Simulation summary

[PET-OMat-S (machine-learned potential)] TiSnS₄ (P-4m2): mean atomic volume = 22 Å³/atom
[r²SCAN] Ti₃Pt₁₂Cu (P4/mmm): mean atomic volume = 15 Å³/atom
[HSE06] Zn4Cu3 (I4/mmm) (remark: doubtful: it relaxed to a cell whose proportions differ from the given one's by over 8%): mean atomic volume = 13 Å³/atom
[MACE-MPA-0 (machine-learned potential)] W3Mo2Ru3 (Pm): mean atomic volume = 15 Å³/atom
[HSE06] ordered Ga₀.₂Al₀.₈As (I-4m2), uniaxial strain ε = +2% along [110]: mean atomic volume = 23 Å³/atom
[r²SCAN] Sr₂GeTe₄ (P2₁/m): mean atomic volume = 36 Å³/atom
[PBEsol] Fe4Ni2GaGe (P-4m2): mean atomic volume = 11 Å³/atom
[PET-MAD-S 1.6 (machine-learned potential)] ordered Sc₀.₆In₀.₂Al₀.₂N (R3m), biaxial ε_∥ = -1.5%, (10-10) plane: mean atomic volume = 11 Å³/atom
[SevenNet-0 (machine-learned potential)] ordered CaAuGa₁.₅Al₀.₅ (Cm), under 4 GPa pressure: mean atomic volume = 19 Å³/atom
[PET-OMat-S (machine-learned potential)] Cu₃AuZn (C2/c): mean atomic volume = 14 Å³/atom
[r²SCAN+D3(BJ)] GaB₇N₈ (Imm2): mean atomic volume = 10 Å³/atom
[SevenNet-0 (machine-learned potential)] BaHgPb (P63/mmc): mean atomic volume = 36 Å³/atom
[r²SCAN+D3(BJ)] Nb2Re2S7Te (Pm): mean atomic volume = 19 Å³/atom
[MS1] In₂B₂PAsSb₂ (Amm2): mean atomic volume = 22 Å³/atom
[r²SCAN+rVV10] SnSb₂Te₄ (R-3m): mean atomic volume = 33 Å³/atom; vs experiment: volume 31.94 Å³/atom (diffraction)
[PET-OMAD-S (machine-learned potential)] Ag₂CaGe (Fm-3m): mean atomic volume = 19 Å³/atom
[HSE06] AlMo₅ (Cmmm): mean atomic volume = 15 Å³/atom
[PBEsol] Ag₃Ir₂Co₅ (P3m1): mean atomic volume = 13 Å³/atom
[r²SCAN] ordered In₀.₅Ga₀.₅P₀.₂₅As₀.₇₅ (F-43m): mean atomic volume = 25 Å³/atom
[revPBE0] double perovskite LiLa₂TaO₆: mean atomic volume = 13 Å³/atom
[HSE06] CsPo (Pbam), biaxial ε_∥ = +2%, (001) plane: mean atomic volume = 51 Å³/atom
[GFN1-xTB (tight binding)] ZrTi₂VC₄ (C2/m): mean atomic volume = 10 Å³/atom
[r²SCAN] SnGa₄S₇ (Pc), biaxial ε_∥ = +2%, (001) plane: mean atomic volume = 24 Å³/atom; vs experiment: unstrained SnGa4S7 (Pc): volume 22.91 Å³/atom (293 K, diffraction)
[PET-MAD-S 1.6 (machine-learned potential)] ZnHgV₂O₇ (C2), C2 configuration, 33% heteroatomic pairs: mean atomic volume = 14 Å³/atom